formula, space group, case, method, remark, result, expt.
SrZn2O3, Cmc21, -, HSEsol, -, computed minimum vertical gap between the valence and conduction bands 3.29 eV; calculated density 5.33 g/cc; energy above the convex hull of competing phases 20 meV per atom, -
ThWSi2, Pnma, (210) surface, r2SCAN+rVV10, -, work function φ 3.95 eV, -
Fe2Ge3O8, P63mc, -, HSE, -, total magnetic moment per atom 0.00 μB/atom, -
Ta4GaC3, P63/mmc, interstitial Cl, r²SCAN, -, Cl binding energy (one added atom) -2.14 eV; effective volume of one added chlorine atom 16.8 Å³; change in total magnetization of the cell upon insertion of one Cl atom 0.00 Bohr magnetons, -
YHfN2, R-3m, -, DFT-LDA, -, calculated density 9.93 g/cc; energy above the convex hull of competing phases -19 meV per atom; density of states at the Fermi level 0.21 per eV per atom, -
Zr4Ga3Ge, Pmm2, -, r²SCAN, -, ΔHf -0.79 eV/atom, -
HfNi3Ge2, C2/m, -, r²SCAN, the magnetic order is undecided, total magnetic moment per atom 0.00 μB/atom, -
In7Sb25S48, Cm, no spin, HSE06+D3, -, calculated density 4.57 g/cc, -
SrTiSi2O7, Cmcm, -, HSE, -, computed minimum vertical gap between the valence and conduction bands 5.82 eV, -
ZrGe11N16, Pm, (010) face, r²SCAN, -, surface energy 2.20 J/m2, -
TiNi6Zn5, P2/m, "(001) face, no spin", r²SCAN, -, work function φ 4.82 eV, -
CaGeO3, Cmcm, "(130) surface, atoms: as cut", band alignment in G0W0 (on r2SCAN's bands), -, quasiparticle ionisation energy (IE) from G_0W_0 6.59 eV; G0W0 electron affinity 1.25 eV, -
Bi3Ge6WO18, P1, -, r²SCAN, the magnetic order is undecided, maximum local magnetic moment 0.30 Bohr magnetons; volume magnetization μ0M 0.03 T; energy change from FM to the most stable non-FM ordering 0.0 meV per magnetic atom, -
InSnBi, Pnma, (101) face, r2SCAN+rVV10, -, work function φ 4.06 eV, -
sodium bismuth double tungstate (NaBiW2O8), I-4, -, HSE06+D3, -, total magnetic moment per atom 0.00 μB/atom, -
stannite Cu2ZnGeSe4, I-42m, -, r2SCAN+rVV10, -, ΔHf -0.42 eV/atom, -
GdAuIn, P-62m, (11-21) face, RPBE, -, H adsorption energy (RPBE) -0.35 eV; ΔE_CH3* (RPBE) 0.64 eV; RPBE ΔΔE_ads (H − CH3) -0.99 eV, -
cubic perovskite strontium ferrate(IV), -, -, r2SCAN+rVV10, -, maximum local magnetic moment 3.15 Bohr magnetons; volume magnetization μ0M 0.81 T; absolute value of the spin polarization at EF 6 %; energy change from FM to the most stable non-FM ordering 8 meV per magnetic atom, "ordered moment 2.7 μB (cubic perovskite, for Fe, 77 K, stoichiometric, helical order), saturation moment per atom 0.7 μB (in a saturating field, 4 K, pulsed-field magnetization along [111])"
Sc2GaGe, Amm2, (111) face, r²SCAN, -, surface energy 1.21 J/m2, -
Bi2FeGaO6, R3, -, r2SCAN+U, -, maximum local magnetic moment 3.94 Bohr magnetons; volume magnetization μ0M 0.00 T; energy change from FM to the most stable non-FM ordering -17 meV per magnetic atom, -
Mg2Rh3Si, P63/mmc, -, r²SCAN, -, ΔHf -0.61 eV/atom, -
Ta2Ni3Ge, P63/mmc, -, r²SCAN, -, V/N 13.2 A^3/atom, -
iron monoselenide (FeSe), I4/mmm, -, r2SCAN+rVV10, -, V/N 24.8 A^3/atom, "FeSe (P4/nmm): volume 19.65 Å³/atom (293 K, diffraction)"
Tl2PbHfSe4, C2/c, -, r2SCAN+rVV10, -, calculated density 8.24 g/cc; energy above the convex hull of competing phases -11 meV per atom; cohesive energy of the solid 4.11 eV/atom, -
B16As8P7N, I-4, (114) face, r²SCAN, -, surface energy 1.65 J/m2, -
α-anhydrous beryllium sulfate, -, -, HSE, -, computed electronic band gap 9.25 eV, -
TlBSe3, Cc, (010) face, r²SCAN, -, surface energy 0.09 J/m2, -
Zr4C3O, Cmmm, (201) face, r²SCAN, -, work function φ 2.86 eV, -
Bi5TiNbWO15, Cc, neutral O-site vacancy (V_O), r²SCAN, -, total magnetic moment difference (cell with one vacancy minus perfect cell) 0.00 Bohr magnetons, -
Sn2Te5, C2/m, interstitial Mg atom (Mg_i), "the study of a defect (r2SCAN+rVV10, against HSE06's band edges)", -, "mid-gap defect formation energy in the most favourable chemical-potential limit 1.48 eV; formation energy of the interstitial with the Fermi level at midgap, referenced to the pure element -0.66 eV", -
Ca3Tl2Ge3, Pnma, (001) surface, r²SCAN, -, surface energy 0.56 J/m2, -
Zn8Ta7VO28, Cm, no spin, r2SCANh, -, computed electronic band gap 4.08 eV, -